orthorhombic CLaNi2P [Cmcm] by DFT (PBEsol) => Debye characteristic temperature from elastic data 453.5 K
tetragonal Ni2Si3 [I4/mmm] by DFT-LDA => theoretical band-gap energy 0.00 eV
orthorhombic InPdSn [Cmmm] by DFT (PBEsol) => aggregate compressional wave velocity V_P 3.661 km s⁻¹, polycrystalline transverse sound velocity 1.819 km s⁻¹, Debye characteristic temperature from elastic data 219.6 K
TaW2Mo2 [I4/mmm] by BEEF-vdW => mean density of states in a window of roughly ±0.2 eV centred on E_F 0.378 states/eV per atom
Pb6CdSTe6 [R3m] by r2SCAN meta-GGA => formation energy -0.51 eV atom⁻¹
ZnSnSb2 [R3m] by r2SCAN meta-GGA => mean density of states in a window of roughly ±0.2 eV centred on E_F 0.091 states/eV per atom
rhombohedral GaIn2LaO6 [R-3] by SevenNet-l3i5 (machine-learned potential) => elastic constant C44 38.86 GPa, ν_H 0.310, aggregate compressional wave velocity V_P 5.558 km s⁻¹, polycrystalline transverse sound velocity 2.919 km s⁻¹, Debye characteristic temperature from elastic data 395.8 K
tetragonal Au3Cu [P4/mmm] by DFT (PBEsol) => mean density of states in a window of roughly ±0.2 eV centred on E_F 0.266 states/eV per atom
thortveitite-type Cr2O7P2 by DFT-LDA (remark: not the ground state) => magnetic moment per atom 0.73 μB per atom
SrCaAuBi [F-43m] by r2SCAN meta-GGA => lattice constant a 7.786 angstrom, density ρ 7.511 g/cm3, average nearest-neighbour interatomic distance 3.371 angstrom
triclinic CuC2NH2Br [P-1] by PET-MAD-S 1.6+D3(BJ) (machine-learned potential) => volume per atom 13.3 A^3/atom [expt.: volume 13.89 Å³/atom (120 K, diffraction)]
cubic AuBaGaLa [F-43m] by HSE06 hybrid DFT => formation energy -0.51 eV atom⁻¹